DFT results

Calculations on MnCu5 in Amm2 with HSE06 (remark: not the ground state) yield a magnetization M of 0.72 μB per atom.
With r²SCAN, we obtain for α-SnS in Pnma (-0.8% biaxial strain in the (001) plane) a mean atomic volume of 25.5 Å3/atom. Experimentally, unstrained SnS (Pnma) has a volume of 24.31 Å³/atom (diffraction).
With LAK, we obtain for LaBaPSe in R3m a formation energy of -1.99 eV/atom.
With rev-vdW-DF2, we obtain for Re3S5Se in P3m1 (remark: doubtful: it relaxed to a cell whose proportions differ from the given one's by over 8%) a mean atomic volume of 17.8 Å3/atom.
With HSE06+D3, we obtain for RuN3O3Br in P6_3mc (in the unit cell of FeN3O3Br) a mean nearest-neighbor separation of 1.401 Å and a ⟨d⟩ from the Ru site to its 3 NNs of 1.786 Å.
With HSE06, we obtain for MgInGaTe4 in I-4 a calculated electronic band gap of 1.96 eV.
With r²SCAN, we obtain for C15 Cr2Ti a mean atomic volume of 13.1 Å3/atom. Experimentally, Cr2Ti (P63/mmc) has a volume of 14.05 Å³/atom (diffraction).
With rev-vdW-DF2, we obtain for ZrTeS4 in P2/m a formation energy of -0.87 eV/atom.
Calculations on W3CrTa4N4 in I4mm (+3% (001) biaxial strain) with LDA yield a density of states N(E) averaged over approximately EF ± 0.4 eV of 0.347 states/eV per atom.
With PBEsol, we obtain for V7Ge in Pm-3 (remark: without LO-TO splitting) a top zone-centre optical mode of 318 cm⁻¹.
Calculations on C28H16N2 in C2/c (sheared by +3.6% between the [010] and [001] axes) with r²SCAN+D3(BJ)-ATM (remark: doubtful) yield a conduction-band effective mass of 4.46 m0.
Calculations on Fe2Co3Pt2Ni in Pmm2 with PBEsol+DMFT yield a maximum long-time d-shell magnetic moment in the paramagnetic phase of 2.523 Bohr magnetons and a largest instantaneous d-shell magnetic moment of 2.754 Bohr magnetons.